tetragonal spinel LiZnNbO4: calculated and measured properties

Volume: calculated: r2SCAN+rVV10 10.9 Å³/atom; DFT (PBE) 11.38 Å³/atom; r2SCAN meta-GGA 11.01 Å³/atom; DFT-LDA 10.54 Å³/atom; DFT (PBEsol) 10.94 Å³/atom; HSEsol 10.77 Å³/atom; r2SCAN+D3 10.88 Å³/atom; B3LYP 11.35 Å³/atom; r2SCAN+D4 10.92 Å³/atom; r2SCAN0 10.86 Å³/atom; PBE0 11.05 Å³/atom; SevenNet-l3i5 (machine-learned potential) 11.55 Å³/atom; HSE06 hybrid DFT 11.06 Å³/atom; PBE+D3 11.06 Å³/atom | experiment: 11.07 Å³/atom (293 K, diffraction); 11.09 Å³/atom (diffraction)
Static dielectric constant: calculated: HSE06+D3 15.2; HSE06 hybrid DFT 16.3; PBE0 16.2; PBE+D3 17.3; DFT-LDA 16.2; DFT (PBE) 18.6; DFT (PBEsol) 17; r2SCAN meta-GGA 16.2; r2SCAN0 15; BLYP 20.8; r2SCAN+rVV10 15.8; RPBE 19.9; revPBE 19.5; r2SCAN+D4 16 | experiment: 14.6 (powder, microwave resonance at 8.7 GHz); 15.6 (powder, microwave dielectric measurement)
Lattice constant c: calculated: r2SCAN+D4 8.328 Å; HSEsol 8.302 Å; PBE0 8.38 Å; BLYP 8.555 Å; DFT (PBEsol) 8.342 Å; DFT-LDA 8.237 Å; DFT (PBE) 8.464 Å; r2SCAN meta-GGA 8.356 Å; HSE06+D3 8.289 Å; B3LYP 8.464 Å; r2SCAN+rVV10 8.318 Å; HSE06 hybrid DFT 8.384 Å; r2SCAN+D3 8.319 Å; revPBE 8.544 Å | experiment: 8.382 Å (293 K, diffraction); 8.399 Å (diffraction)
Lattice constant a: calculated: PBE+D3 6.083 Å; RPBE 6.203 Å; BLYP 6.196 Å; HSE06 hybrid DFT 6.078 Å; revPBE+D3 6.081 Å; r2SCAN0 6.043 Å; DFT-LDA 5.986 Å; HSEsol 6.026 Å; PBE0 6.076 Å; revPBE 6.187 Å; r2SCANh 6.063 Å; r2SCAN meta-GGA 6.075 Å; DFT (PBEsol) 6.06 Å; DFT (PBE) 6.094 Å | experiment: 6.079 Å (spinel-type, tetragonal, powder)
Highest zone-center phonon (calculated without LO-TO splitting): calculated: r2SCANh 828 cm⁻¹; r2SCAN meta-GGA 810 cm⁻¹ | experiment: 816.1 cm⁻¹ (powder, Raman at room temperature)